Simulation summary

According to DFT-PBEsol, SrAgSn3 [I4mm] has a density of states within about 0.2 eV of the Fermi energy of 0.295 states/eV per atom, a C<sub>11</sub> of 49.79 GPa, a C<sub>12</sub> of 62.75 GPa, a C<sub>13</sub> of 43.41 GPa, a C<sub>33</sub> of 76.28 GPa and a C<sub>44</sub> of 15.74 GPa. At the DFT (LDA) level, TlWOBr<sub>4</sub> [C2/m, no. 12] shows a density of states within about 0.2 eV of the Fermi energy of 0.853 states/eV per atom. In the lab, Fe3Sn (P63/mmc) shows an ordered moment of 2.27 μB (single crystal, for Fe, 2 K, SQUID saturation magnetisation per Fe). At the HISS level, D019 Fe3Sn [P63/mmc] shows a density of states within about 0.2 eV of the Fermi energy of 0.252 states/eV per atom, a degree of spin polarisation around E<sub>F</sub> of -10.15 % and a maximum local spin moment of 3.131 μ_B. According to DFT (LDA), L21 AlCo<sub>2</sub>Mn (+1.6% biaxial strain in the (001) plane) has a density of states within about 0.2 eV of the Fermi energy of 0.600 states/eV per atom, a Fermi-surface average of v<sub>F</sub> of 1.516 10⁵ m/s, a degree of spin polarisation around E<sub>F</sub> of 79.79 % and a maximum local spin moment of 2.514 μ_B. According to HISS, the La-Ni-Cu compound LaNi<sub>3</sub>Cu<sub>2</sub> [P6/mmm, no. 191] (+2.4% biaxial strain in the (0001) plane) has a density of states within about 0.2 eV of the Fermi energy of 0.288 states/eV per atom, a ΔE vs. the undeformed cell of 12.12 meV/atom and an average of the two in-plane principal stresses (tension taken as positive) of 5.209 GPa. At the DFT-r2SCAN level, Hf<sub>3</sub>Se<sub>2</sub> (hafnium selenide) [I4/mmm, no. 139] shows a density of states within about 0.2 eV of the Fermi energy of 0.290 states/eV per atom. At the DFT-PBEsol level, the Au-In-Sn compound AuInSn [P4<sub>2</sub>/mmc, no. 131] shows a density of states within about 0.2 eV of the Fermi energy of 0.342 states/eV per atom, a direction-averaged Drude plasma frequency of 6.391 eV, a free-carrier plasma energy in the ab plane of 6.477 eV, a c-axis Drude plasma frequency of 6.214 eV, a direction-averaged ρλ of 13.05 10⁻¹⁶ Ω m² and a product of resistivity and electron mean free path in the ab plane of 12.72 10⁻¹⁶ Ω m². At the DFT-r2SCAN level, Ni5SiAs [P4/mmm] (-0.5% uniaxial strain along [001]) shows a density of states within about 0.2 eV of the Fermi energy of 0.561 states/eV per atom, a ΔE vs. the undeformed cell of 0.099 meV/atom and a longitudinal stress in uniaxial tension (+) or compression (−) of -0.430 GPa. According to DFT-PBEsol, Cu<sub>2</sub>AgSbTe<sub>4</sub> [I-42m, no. 121] (on the lattice of AgCu2AsTe4) has a density of states within about 0.2 eV of the Fermi energy of 0.214 states/eV per atom. According to DFT-HSE06, the Zn-In-Ga compound Zn<sub>2</sub>InGa [P4/mmm, no. 123] has a density of states within about 0.2 eV of the Fermi energy of 0.280 states/eV per atom, a C<sub>11</sub> of 66.74 GPa, a C<sub>12</sub> of 47.65 GPa, a C<sub>13</sub> of 38.25 GPa, a C<sub>33</sub> of 104.4 GPa and a C<sub>44</sub> of -5.62 GPa. According to SCAN+rVV10, the Ni-Rh compound NiRh<sub>2</sub> [Immm, no. 71] has a density of states within about 0.2 eV of the Fermi energy of 1.521 states/eV per atom and a Fermi-surface average of v<sub>F</sub> of 2.927 10⁵ m/s. At the MS2 level, CaFe2Al3 [P4/mmm] (+1.12% shear strain between [110] and [001]) shows a density of states within about 0.2 eV of the Fermi energy of 0.466 states/eV per atom, a degree of spin polarisation around E<sub>F</sub> of -10.09 % and a maximum local spin moment of 2.137 μ_B. According to OFR2, Sc<sub>2</sub>TiB<sub>6</sub> (scandium titanium boride) [P6/mmm, no. 191] has a density of states within about 0.2 eV of the Fermi energy of 0.270 states/eV per atom. According to HSE03+SOC, SrCu2Zn [R-3m] has a density of states within about 0.2 eV of the Fermi energy of 0.413 states/eV per atom and a Fermi-surface average of v<sub>F</sub> of 8.005 10⁵ m/s. According to DFT (LDA), Ti4PdAg [Cmmm] has a density of states within about 0.2 eV of the Fermi energy of 0.624 states/eV per atom. At the DFT (LDA) level, SnCd<sub>4</sub>Se<sub>2</sub>Te<sub>3</sub> [R3m, no. 160] shows a density of states within about 0.2 eV of the Fermi energy of 0.163 states/eV per atom. According to DFT-HSE06, CuZnGe (copper zinc germanide) [F-43m, no. 216] has a density of states within about 0.2 eV of the Fermi energy of 0.258 states/eV per atom, a Fermi-surface average of v<sub>F</sub> of 12.86 10⁵ m/s, a G<sub>VRH</sub> of 28.69 GPa, an isotropic Young's modulus in the Voigt–Reuss–Hill (VRH) scheme of 77.61 GPa, a C<sub>11</sub> of 111.8 GPa and a C<sub>12</sub> of 75.50 GPa. At the r2SCAN-L level, Sc<sub>2</sub>SnSe (scandium tin selenide) [R-3m, no. 166] (remark: doubtful: it relaxed to a cell whose proportions differ from the given one's by over 8%) shows a density of states within about 0.2 eV of the Fermi energy of 0.384 states/eV per atom and a Fermi-surface average of v<sub>F</sub> of 4.130 10⁵ m/s. At the DFT-PBEsol level, the Ir-Al compound IrAl<sub>3</sub> [P2/c, no. 13] (on the lattice of AgAl3) shows a density of states within about 0.2 eV of the Fermi energy of 0.426 states/eV per atom. According to DFT-HSE06, the W-Ir-Ni compound W<sub>2</sub>IrNi [Pmmm, no. 47] has a density of states within about 0.2 eV of the Fermi energy of 0.426 states/eV per atom and a Fermi-surface average of v<sub>F</sub> of 5.647 10⁵ m/s. At the DFT-HSE06 level, Ti3MoIr2 [Cmmm] (+1% biaxial strain in the (001) plane) shows a density of states within about 0.2 eV of the Fermi energy of 0.171 states/eV per atom, a ΔE vs. the undeformed cell of 4.652 meV/atom and an average of the two in-plane principal stresses (tension taken as positive) of 4.946 GPa. According to rMS-RPBEl, the Al-Pd compound AlPd<sub>3</sub> [Pm-3m, no. 221] has a density of states within about 0.2 eV of the Fermi energy of 0.792 states/eV per atom and a Fermi-surface average of v<sub>F</sub> of 3.609 10⁵ m/s. At the DFT-r2SCAN level, Mg<sub>3</sub>RuGa<sub>3</sub>Ge<sub>2</sub> (magnesium ruthenium gallium germanide) [P-62m, no. 189] shows a density of states within about 0.2 eV of the Fermi energy of 0.251 states/eV per atom. At the DFT-r2SCAN level, Ga<sub>4</sub>HgP<sub>4</sub>Te [R3m, no. 160] (-3.6% biaxial strain in the (0001) plane, other dimensions held) shows a density of states within about 0.2 eV of the Fermi energy of 0.109 states/eV per atom, a ΔE vs. the undeformed cell of 34.46 meV/atom and an average of the two in-plane principal stresses (tension taken as positive) of -7.250 GPa.